{"formula": "PdSb", "sg": "P2₁/m, no. 11", "experimental value": "PdSb (P63/mmc): volume 20.10 Å³/atom (diffraction)", "xc": "r2SCAN", "volume [Å^3/atom]": 19.9}
{"formula": "La₈Ag", "sg": "I4/mmm, no. 139", "xc": "r2SCAN", "imaginary part of the dielectric constant due to interband transitions at 3 eV": 7.1, "imaginary part of the dielectric constant due to interband transitions at 5 eV": 3.6}